Simulation summary

Calculations on Hf2C in P-3m1 (on the lattice of Ta2C) with PET-MAD-S 1.6 (machine-learned potential) (remark: without LO-TO splitting) yield a highest zone-center phonon frequency of 632 cm⁻¹.
With MACE-MPA-0 (machine-learned potential), we obtain for D019 Mn3Ge (-0.75% uniaxial strain along [0001]) (remark: without LO-TO splitting) a highest zone-center phonon frequency of 225 cm⁻¹.
Calculations on WZrO4 in Imm2 with PBEsol (remark: without LO-TO splitting) yield a highest zone-center phonon frequency of 819 cm⁻¹.
Calculations on FeCo3Pt2 in P2/m with r2SCAN (remark: doubtful: the cells may differ in a second way, such as a distortion that only some of them made, so their differences needn't come from the stated change; without LO-TO splitting) yield a highest zone-center phonon frequency of 295 cm⁻¹.
Calculations on ZrAgAl in P-6m2 (+1.5% uniaxial strain along [0001]) with BLYP (remark: without LO-TO splitting) yield a highest zone-center phonon frequency of 279 cm⁻¹.
Calculations on Cs2CaCdP2 in P-4m2 with N12 (remark: without LO-TO splitting) yield a highest zone-center phonon frequency of 283 cm⁻¹.
When In3P2Sb (alloy, F-43m) is measured, the highest zone-centre phonon is 295 cm⁻¹ (film, room-temperature Raman scattering). Calculations on In3P2Sb in P3m1 with PBEsol (remark: without LO-TO splitting) yield a highest zone-center phonon frequency of 311 cm⁻¹.
Calculations on K2CaTiS4 in P2/m with BEEF-vdW (remark: without LO-TO splitting) yield a highest zone-center phonon frequency of 298 cm⁻¹.
Experiment gives unstrained Si3N4 (P31c) a highest zone-centre phonon of 1034 cm⁻¹ (powder, Raman spectroscopy at room temperature). Calculations on α-Si3N4 (+6.75% shear strain between [0001] and [11-20]) with r2SCAN (remark: without LO-TO splitting) yield a highest zone-center phonon frequency of 1044 cm⁻¹.
With r2SCAN, we obtain for NbCoNiAl in F-43m (remark: without LO-TO splitting) a highest zone-center phonon frequency of 309 cm⁻¹.
Calculations on La2Ni3Ge in P-6m2 with HSE06 (remark: without LO-TO splitting) yield a highest zone-center phonon frequency of 229 cm⁻¹.
With SevenNet-l3i5 (machine-learned potential), we obtain for TaNbAsP in Pmm2 (-1% biaxial strain in the (001) plane) (remark: without LO-TO splitting) a highest zone-center phonon frequency of 350 cm⁻¹.